Simulation summary

Calculations on Cs2GeCl3I3 (R3m) with PBEsol yield a cell volume per atom of 37.1 Å3/atom. Calculations on tetragonal In2Sc2YN5 (I4mm, No. 107) with PET-OMAD-S (machine-learned potential) yield a cell volume per atom of 12.4 Å3/atom. With PBE, we obtain for BaAu2Se2 (I4/mmm) a cell volume per atom of 24.9 Å3/atom. With PBE+D2, we obtain for Al4TeSe2S (P3m1) a cell volume per atom of 25.2 Å3/atom. With SevenNet-0 (machine-learned potential), we obtain for ε-iron (pressure: 6 GPa) a cell volume per atom of 10.0 Å3/atom. Experimentally, Fe (Im-3m) at ambient pressure has a volume of 11.73 Å³/atom (diffraction). With r2SCAN, we obtain for tetragonal NbBiBa2O6 (I4/m, No. 87) a cell volume per atom of 15.8 Å3/atom. With PBEsol, we obtain for hexagonal-diamond germanium (P63/mmc, No. 194) (biaxially strained by +0.75% in the (0001) plane) a cell volume per atom of 23.2 Å3/atom. Measurements on unstrained Ge (Fd-3m) find a volume of 22.64 Å³/atom (298 K, diffraction). Calculations on tetragonal Ti2CaPbO6 (P4/mmm, No. 123) (pressure: 8 GPa) with PBE yield a cell volume per atom of 11.6 Å3/atom. With r2SCAN, we obtain for hexagonal strontium zirconium selenide (SrZrSe3) (P63/mmc, No. 194) a cell volume per atom of 27.9 Å3/atom. With PBE, we obtain for orthorhombic ordered In0.5Ga0.5As0.5Sb0.5 (Pmm2, No. 25) (pressure: 2 GPa) a cell volume per atom of 23.1 Å3/atom. Calculations on monoclinic gallia (Ga2O3) (Cc, No. 9) with PET-MAD-S 1.6 (machine-learned potential) yield a cell volume per atom of 13.3 Å3/atom. In the lab, Ga2O3 (C2/m) shows a volume of 10.44 Å³/atom (273 K, diffraction). With LDA, we obtain for trigonal WSiC2 (P3m1, No. 156) (+1% strain applied along the [11-20] axis) a cell volume per atom of 11.4 Å3/atom. Calculations on trigonal HfPbAu2O4 (P-3m1, No. 164) with PBEsol yield a cell volume per atom of 16.2 Å3/atom. Calculations on monoclinic ordered Mg0.5Hg0.5Se0.25Te0.75 (Cm, No. 8) with PBE yield a cell volume per atom of 33.7 Å3/atom. With MACE-MPA-0 (machine-learned potential), we obtain for rhombohedral AlGaO3 (R3m, No. 160) a cell volume per atom of 11.1 Å3/atom. With PET-OMat-S (machine-learned potential), we obtain for HfCrTaN3 (P3m1) a cell volume per atom of 10.3 Å3/atom. Calculations on hexagonal SnAu2La2As (P-6m2, No. 187) (biaxially strained by -2% in the (0001) plane) with PBE yield a cell volume per atom of 25.4 Å3/atom. Calculations on monoclinic ordered Ga0.75Al0.25P0.5As0.5 (Cm, No. 8) (-0.75% strain applied along the [001] axis) with PBE+D3(BJ) yield a cell volume per atom of 21.7 Å3/atom. Calculations on monoclinic Sn2Ba3As4 (P21/c, No. 14) (+3.6% strain applied along the [001] axis) with LDA yield a cell volume per atom of 32.0 Å3/atom. Experiment gives unstrained Sn2Ba3As4 (P21/c) a volume of 32.65 Å³/atom (diffraction). Calculations on orthorhombic ordered PbZr0.5Ti0.5O3 (Pmm2, No. 25) (biaxially strained by +1.5% in the (010) plane) with r2SCAN yield a cell volume per atom of 14.1 Å3/atom. Calculations on Sr2RuNbO6 (I4/m) (-0.75% biaxial strain in the (001) plane) with MACE-MPA-0 (machine-learned potential) yield a cell volume per atom of 13.0 Å3/atom. Calculations on TaNb3C4 (Pmmm) (+1.5% uniaxial strain along [001]) with MACE-MPA-0 (machine-learned potential) yield a cell volume per atom of 11.4 Å3/atom. Calculations on cubic SnAuMgAg (F-43m, No. 216) (pressure: 4.5 GPa) with rev-vdW-DF2 yield a cell volume per atom of 18.5 Å3/atom. With SevenNet-0 (machine-learned potential), we obtain for rock salt zirconium mononitride a cell volume per atom of 12.3 Å3/atom. Experimentally, ZrN (Fm-3m) has a volume of 11.99 Å³/atom (diffraction). Calculations on tetragonal CuIrWTi (P4mm, No. 99) with PBEsol yield a cell volume per atom of 14.2 Å3/atom. Calculations on monoclinic SrC2N2S2 (C2/c, No. 15) (biaxially strained by -3% in the (001) plane) with PBEsol yield a cell volume per atom of 17.8 Å3/atom. In the lab, unstrained SrC2N2S2 (C2/c) shows a volume of 19.12 Å³/atom (diffraction). Calculations on monoclinic FeRuS4 (P2/m, No. 10) (biaxially strained by +1% in the (010) plane) with SevenNet-l3i5 (machine-learned potential) yield a cell volume per atom of 14.6 Å3/atom. With PBEsol, we obtain for tetragonal Al4Ba (I4/mmm, No. 139) (pressure: 4 GPa) a cell volume per atom of 21.6 Å3/atom. Calculations on orthorhombic bismuth selenochloride (BiSeCl) (Pnma, No. 62) with PBE+D3(BJ) yield a cell volume per atom of 27.4 Å3/atom. Calculations on thortveitite-type zinc pyrovanadate with r2SCAN yield a cell volume per atom of 12.1 Å3/atom. Experimentally, Zn2V2O7 (C2/m) has a volume of 12.71 Å³/atom (diffraction). Calculations on petříčekite (copper diselenide) (biaxially strained by +1.6% in the (001) plane) with PBEsol yield a cell volume per atom of 19.1 Å3/atom. In the lab, unstrained CuSe2 (Pnnm) shows a volume of 20.40 Å³/atom (diffraction). Calculations on rhombohedral In2GeS (R3m, No. 160) with LDA yield a cell volume per atom of 27.0 Å3/atom.